PBEsol run on ordered In0.5Ga0.5AlSe3 in R3, biaxial ε_∥ = +2.4%, (0001) plane finished: mean atomic volume = 22 Å³ per atom
GW (G₀W₀@PBE) run on NaCl-type barium monotelluride, +3.6% strain along [001], no Poisson relaxation finished: calculated minimum direct band gap = 2.918 eV
GFN1-xTB (tight binding) run on rock-salt carborundum, +1.2% [111] uniaxial strain finished: mean atomic volume = 9 Å³ per atom [observed: unstrained SiC (24-layer polytype, R3m): volume 10.37 Å³/atom (diffraction)]
PBE+U run on Ba4Co6SeO16 in Fmm2 finished: formation energy = -1.9 eV per atom